Calculated properties

compound  space group  system  theory  remark  result  experiment
Nb6TeS  Pm-3  -  HSE  -  mean density of states in a window of roughly ±0.4 eV centred on EF 0.417 states/eV per atom  -
Pt2AgGa2(100) slab  P4/mbm, no. 127  3.7 Å thick film  HSE  doubtful: it includes the strain energy of another functional's geometry  surface formation energy 1.52 J m⁻²  -
La4RuAu  C2/c  (100) surface, 8.3 Å film  HSE  -  E_vac − EF 2.52 eV  -
Pb4CdTe5(100) slab  C2/m, no. 12  15.4 Å thick film  HSE  -  E_vac − E_VBM 4.78 eV  -
FeGa  R-3m, no. 166  Cu substituting for Fe (Cu_Fe) (site 1 of 3), 1/13 substitution  HSE  -  mean density of states in a window of roughly ±0.4 eV centred on EF 0.277 states/eV per atom; spin polarisation near the Fermi level -17.68 %; net μ_spin per cell 29.99 Bohr magnetons; maximum local spin moment 2.904 Bohr magnetons  -
SrMgPd2Ga  I-4m2, no. 119  -  MS-B86bl  -  mean density of states in a window of roughly ±0.4 eV centred on EF 0.444 states/eV per atom  -
TaCo4Al3  I4/mmm, no. 139  Zn substituting for Al (Zn_Al) (site 2 of 2), 1/12 substitution  DFT-LDA  doubtful  spin polarisation near the Fermi level 11.48 %; net μ_spin per cell 5.963 Bohr magnetons  -
U2Ir2Sn  P4/mbm, no. 127  -  TASK  -  mean density of states in a window of roughly ±0.4 eV centred on EF 1.400 states/eV per atom; spin polarisation near the Fermi level 63.21 %; maximum local spin moment 2.037 Bohr magnetons  -
Yb2Ni4As3P  Amm2  -  MACE-MPA-0 (machine-learned potential)  -  bulk modulus K 103 GPa  -
Ag2CuAl(110) slab  P4mm, no. 99  8.5 Å thick film  GGA-PBEsol  -  surface formation energy 1.20 J m⁻²  -
RhAu4(101) slab  I4/m, no. 87  10.2 Å thick film  GGA-PBEsol  -  surface formation energy 1.55 J m⁻²  -
Fe2P2O7 (iron(II) diphosphate)  C2/m, no. 12  -  HSE12s  -  maximum local spin moment 3.746 Bohr magnetons  -
SrMg5Te6  C2/m, no. 12  -  PET-OMAD-S+D3(BJ) (machine-learned potential)  -  volume per atom 26.1 Å3/atom  -
Y3NiCu2Al3  P-62m  -  rMS-RPBEl  -  mean density of states in a window of roughly ±0.2 eV centred on EF 0.749 states/eV per atom  -
InGa2As2Sb(100) slab  Imm2, no. 44  4.2 Å thick film  GGA-PBEsol  -  E_vac − E_VBM 5.05 eV  -
Ga2AlPAs2(010) slab  Imm2, no. 44  11.9 Å thick film  DFT-LDA  -  E_vac − E_VBM 5.35 eV  -
InAlAs2(11-20) slab  P3m1, no. 156  8.3 Å thick film  HSE  -  electron affinity 3.58 eV  -
wurtzite-stannite Cu2ZnGeS4  Pmn21  Cl substituting for S (site 1 of 3), 1 in 16  CAM-B3LYP  doubtful  computed largest gap near EF 3.539 eV  undoped Cu2ZnGeS4 (orthorhombic, Pmn21): band gap 2.0 eV
W3MoSe3Te5  P3m1, no. 156  -  HLE16  -  computed largest gap near EF 0.245 eV; computed E_gap (HOMO-LUMO) 0.245 eV  -
MgNb2Ir2(100) slab  P4/mbm, no. 127  11.5 Å thick film  r²SCAN  -  surface formation energy 2.64 J m⁻²  -
Fe3Ge(110) slab  Fm-3m, no. 225  4.0 Å thick film  GGA-PBEsol  -  E_vac − EF 4.62 eV  -
PdAuCuSn2  -  (11-20) film, about 9 Å thick (on the ordered crystal's own axes), with Sb for the outermost Sn  HSEsol  -  computed band gap Eg 0.00 eV  -
BaPdGa  -  (110) film, about 10 Å thick (on the ordered crystal's own axes)  r²SCAN  -  E_vac − EF 2.18 eV  -
delafossite YCuO2  R-3m  Ta substituting for Y, 1 in 7  SCAN  doubtful: the moment doesn't fit the electron count, so bands are partly filled on this k-mesh  net μ_spin per cell 1.481 Bohr magnetons; maximum local spin moment 0.785 Bohr magnetons  -
Ga6P3As2Sb  Pmm2, no. 25  neutral P monovacancy (V_P) (site 3 of 3), supercell of 24 atoms  r²SCAN  -  average outward displacement of the defect's nearest neighbors -0.093 Å; largest displacement of a host atom 1.102 Å  -
Ru (elemental ruthenium)  R-3m, no. 166  -  optB86b-vdW  -  volume per atom 13.6 Å3/atom  Ru (P63/mmc): volume 13.55 Å³/atom (diffraction)
FrAgF5  C2/m  (100) surface, 13.3 Å film  r²SCAN  -  E_vac − EF 8.66 eV  -
SnS2 (stannic sulfide)  I4_1/amd, no. 141  Si substituting for Sn (Si_Sn), 1/8 substitution  LAK  -  computed largest gap near EF 1.624 eV; computed E_gap (HOMO-LUMO) 1.624 eV  undoped SnS2 (berndtite, P-3m1): band gap 2.1 eV
Sb2S2Se  C2/m, no. 12  -  r2SCAN+D3(BJ)  -  computed largest gap near EF 1.115 eV; computed E_gap (HOMO-LUMO) 1.115 eV  Sb2S2Se (alloy, Pnma): band gap 1.42 eV (film, optical transmission)
Y3N2(11-20) slab  R-3m, no. 166  6.9 Å thick film  HSE03  -  E_vac − EF 2.94 eV  -
Fe3Ni8(110) slab  C2/m, no. 12  9.5 Å thick film  HSE  doubtful: the cells may be in different spin or electronic states, so their differences needn't come from the stated change  mean density of states in a window of roughly ±0.2 eV centred on EF 0.185 states/eV per atom; spin polarisation near the Fermi level 20.73 %; maximum local spin moment 3.407 Bohr magnetons  -
NbNi2Zn3(101) slab  P4/mmm, no. 123  10.9 Å thick film  HSE  -  computed band gap Eg 0.00 eV  -